Simulation summary

Crystal; Space group; Case; Method; Remark; Result; experiment
InGa3Te3S; P3m1; -2% biaxial strain in the (0001) plane; HSE06+D3; -; cell volume per atom 29.2 Å3/atom; -
Ba1 F1 Na1 S1; P4/nmm; under uniaxial strain of +3.6% in the [001] direction, other dimensions fixed; DFT-r2SCAN; -; low-frequency dielectric constant 12.4; -
Cr1 F6; R3̄; under 1 GPa; DFT-HSE06; -; calculated electronic band gap 3.36 eV; -
Ca1 N2 Sn1; I4̄2d; -; PET-OMAD-S (machine-learned potential); doubtful: the cell is unstable against strain in DFT; bulk modulus B_0 95 GPa; -
MgZnCd2Te4; Cm; -1.5% biaxial strain in the (010) plane; DFT-PBEsol; -; lowest zone-centre optic mode frequency (negative when imaginary) 28.42 cm⁻¹; -
Li3 S3 Ta1 Te1; R3m; -; DFT-HSE06; -; calculated electronic band gap 3.47 eV; -
Ba4 Bi1 O1 P1; I4mm; -; SevenNet-l3i5 (machine-learned potential); -; lowest zone-centre optic mode frequency (negative when imaginary) -29.07 cm⁻¹; -
Bi2 Ga4 P1 Sb1; R3m; -; r2SCAN+SOC; -; E_f -0.10 eV atom⁻¹; -
EuCu2Sn2; C2/m; -; DFT-r2SCAN; -; cell volume per atom 21.5 Å3/atom; -
Co1 Mn1 Zn4; P4/mmm; -; DFT-r2SCAN; doubtful; lowest zone-centre optic mode frequency (negative when imaginary) 92.07 cm⁻¹; -
As2 Mg1 Na1 Rb1 Zn1; Pmm2; -; DFT-PBEsol; -; cell volume per atom 25.1 Å3/atom; -
Zn4SeTe3; P3m1; -; PET-OMat-S (machine-learned potential); -; E_f -0.51 eV atom⁻¹; -
ZrGa2-type TiAl₂; -; -; LAK; -; D(E) averaged from about 0.2 eV below to about 0.2 eV above E_F 0.386 states/eV per atom; -
Pb1 Se1 Sn4 Te4; R3m; -; DFT-HSE06; doubtful; harmonic mean of the directional hole effective masses 0.088 m₀; -
S2 Se2 Sn5 Te1; R3m; -; HISS; -; calculated electronic band gap 0.47 eV; -
In2P2S2Te5Se; P1; -; DFT-PBEsol; -; "longitudinal sound speed in the polycrystalline material 2.601 km/s; polycrystalline shear wave velocity 1.396 km/s; Debye temperature (elastic) 148.7 K"; -
Ge1 I6 Sr2; R3̄m; -; optPBE-vdW; -; harmonic mean of the directional hole effective masses 1.829 m₀; -
In1 Ti1; Pmma; -; DFT-PBEsol; -; bulk resistivity at room temperature 36.3 micro-ohm cm; -
Al1 As1 In4 Sb4; R3m; -; DFT-PBEsol; -; lowest zone-centre optic mode frequency (negative when imaginary) 26.26 cm⁻¹; -
As1 Ga1; P6₃/mmc; -; DFT-r2SCAN; -; bulk modulus B_0 79 GPa; As1 Ga1 (cubic, F-43m): bulk modulus 75 GPa
Cd1 Hg3 Mg1 S5; R3m; -1.5% (101̄0) biaxial strain; BEEF-vdW; -; "E(ε) − E(0) 2.694 meV atom⁻¹; average in-plane stress (tensile positive) -1.019 GPa"; -
Sr2CaNi3Si6; C2/m; -; DFT-r2SCAN; -; cell volume per atom 18.4 Å3/atom; -
w-BN; -; uniaxial strain ε = -4.5% along [112̄0]; PET-OMat-S (machine-learned potential); -; cell volume per atom 5.7 Å3/atom; unstrained BN (F-43m): volume 5.91 Å³/atom (diffraction)
Al2 Ga1 In2 P5; I4̄m2; -; DFT-PBEsol; -; "polycrystalline shear wave velocity 3.266 km/s; Debye temperature (elastic) 385.2 K"; -
Ga1 O4 Ta1; Cmmm; -; AK13; -; harmonic mean of the directional hole effective masses 2.073 m₀; -
Al1 Mo1 Ti1 W1; P4mm; -; PET-OMat-S (machine-learned potential); -; "elastic tensor component C44 97.94 GPa; ν (Hill average) 0.303; longitudinal sound speed in the polycrystalline material 5.475 km/s; polycrystalline shear wave velocity 2.910 km/s; Debye temperature (elastic) 385.1 K"; -
Bi1 S4 Sc2; C2/m; -; DFT-HSE06; -; D(E) averaged from about 0.2 eV below to about 0.2 eV above E_F 0.076 states/eV per atom; -
Cs2AgInCl6 double perovskite; Fm-3m; -; DFT-HSE06; -; calculated electronic band gap 2.58 eV; -
K2 S4 Sn1 Th1; P2/m; -; r2SCAN+SOC; -; E_f -1.60 eV atom⁻¹; -
La1 Rh1 Si3; Fmm2; -; DFT-PBEsol; -; "D(E) averaged from about 0.4 eV below to about 0.4 eV above E_F 0.338 states/eV per atom; max. Γ phonon freq. (computed cell) 408.0 cm⁻¹"; -
Hg2 S1 Se1; P4̄m2; -; DFT-PBEsol; without LO-TO splitting; maximum zone-center phonon frequency (no LO-TO splitting) 253 cm⁻¹; -
Al3 Ga1 P3 Sb1; Amm2; -; DFT-HSE06; -; cell volume per atom 22.5 Å3/atom; -